Simulation summary

With BEEF-vdW, we obtain for cubic Laves phase NdIr2 a volume of 19.2 A^3/atom. As measured, it has a volume of 18.33 Å³/atom (diffraction).
Calculations on BaZnOS (Cmcm) with BLYP yield a lattice constant a of 4.034 angstrom, a unit-cell edge length b of 13.328 angstrom and a lattice parameter c of 6.274 angstrom. In experiments on it, a = 3.962, b = 12.854, c = 6.117 Å (240 K, diffraction, on the paper's own axes).